{"compound": "hexagonal ScCo2", "space_group": "P63/mmc", "method": "r2SCAN", "formation energy [eV per atom]": -0.3, "expt.": "ScCo2 (Fd-3m): formation enthalpy = -97.5 kJ/mol, or -0.337 eV per atom (give or take 0.022, by direct synthesis calorimetry)"}
{"compound": "SrPd3Si", "space_group": "P4/nmm", "system": "neutral Sr vacancy, 40-atom cell", "method": "r2SCAN+SOC", "density of states within about 0.4 eV of the Fermi level [states/eV per atom]": 0.400}
{"compound": "monoclinic SrZrGe2O7", "space_group": "C2", "system": "point defect Cl_O (site 3 of 4), 1 in 21", "method": "r2SCAN", "net spin moment of the cell [μB]": 1, "largest spin moment on one atom [μB]": 0.153}
{"compound": "monoclinic Fe5Ni", "space_group": "C2/m", "system": "(010)-oriented surface, 7.3 Å film", "method": "PBEsol", "remark": "not the ground state", "net magnetic moment [μB per atom]": 2.2}
{"compound": "HfIrRh2", "space_group": "P4/mmm", "system": "neutral Hf vacancy, 32-atom cell, from the pure elements", "method": "MACE-MPA-0 (machine-learned potential)", "formation energy [eV]": 5.5}
{"compound": "orthorhombic Fe2Pt", "space_group": "Pnma", "system": "point defect Pt_Fe[0] (site 2 of 2), 24-atom cell", "method": "PBEsol", "mean outward shift of the defect site's first shell of neighbours [Å]": 0.029, "largest shift of a host atom [Å]": 0.078}
{"compound": "lonsdaleite germanium", "method": "HSE06", "calculated band gap [eV]": 0.4}
{"compound": "rhombohedral RuCuZn2", "space_group": "R-3m", "system": "(10-10)-oriented surface, 7.7 Å film", "method": "PBEsol", "surface energy [J/m²]": 1.7}
{"compound": "monoclinic Y5HfP6", "space_group": "C2/m", "system": "(010)-oriented surface, 5.9 Å film", "method": "HSE06", "remark": "doubtful: it includes the strain energy of another functional's geometry", "surface energy [J/m²]": 1.6}
{"compound": "tetragonal Mn3Al4", "space_group": "I4/mmm", "system": "point defect Re_Mn (8-fold site), 1 in 15", "method": "r2SCAN+rVV10", "remark": "doubtful: it includes the strain energy of another functional's geometry", "substitution energy [eV]": -0.7}
{"compound": "Ag3Cu4", "space_group": "R-3m", "system": "Mg substituting for Ag (next to 12 Ag), 16.7% Mg", "method": "LDA", "density of states within about 0.4 eV of the Fermi level [states/eV per atom]": 0.294}
{"compound": "rhombohedral Au3In3Sn", "space_group": "R-3", "system": "(11-20)-oriented surface, 8.2 Å film", "method": "HSE06", "remark": "doubtful: it includes the strain energy of another functional's geometry", "surface energy [J/m²]": 0.5}
{"compound": "monoclinic SrAgCrSe3", "space_group": "P21/m", "system": "point defect Br_Se (next to 3 Ag and 1 Cr), 16.7% Br", "method": "HSE06", "calculated widest gap near the Fermi level [eV]": 0.436, "calculated gap between filled and empty levels [eV]": 0.436, "net spin moment of the cell [μB]": 7, "largest spin moment on one atom [μB]": 3.663}
{"compound": "double perovskite Ca2FeReO6", "system": "(010)-oriented surface, 5.5 Å film", "method": "vdW-DF2", "electron affinity [eV]": 4.7}
{"compound": "Au2Zn2Al", "system": "slab cut parallel to the (010) plane, about 14 Å thick (on the ordered crystal's own axes), with Cu for the outermost Au", "method": "r2SCAN", "remark": "doubtful: the cells may differ in a second way, such as a distortion that only some of them made, so their differences needn't come from the stated change", "density of states within about 0.2 eV of the Fermi level [states/eV per atom]": 0.297}
{"compound": "InCuFe2Se4", "space_group": "I-42m", "method": "SOGGA11", "largest spin moment on one atom [μB]": 3.057}